First-principles data

| compound | space group | method | mean atomic volume [Å3/atom] | measured |
|---|---|---|---|---|
| Cu3Au-type PdCu3 | - | vdW-DF2 | 14.3 | volume 12.56 Å³/atom (diffraction) |
| Cs2SO4 | Pnma | BLYP | 22.6 | volume 20.00 Å³/atom (diffraction) |
| layered perovskite strontium pyroniobate | Cmc21, orthorhombic | revPBE | 14.7 | volume 13.58 Å³/atom (diffraction) |
| CsCl-type TiFe | - | LAK | 14.8 | volume 13.18 Å³/atom (diffraction) |
| wolframite-type magnesium tungsten oxide | - | r²SCANh | 10.8 | volume 11.00 Å³/atom (diffraction) |
| cerium monosilicide | Pnma, orthorhombic | r²SCAN+D4 | 24.2 | volume 24.42 Å³/atom (diffraction) |
| FeSi-type rhenium monosilicide | - | vdW-DF2 | 14.8 | volume 13.61 Å³/atom (diffraction) |
| DyCuGe | P63mc, hexagonal | optB86b-vdW | 18.5 | - |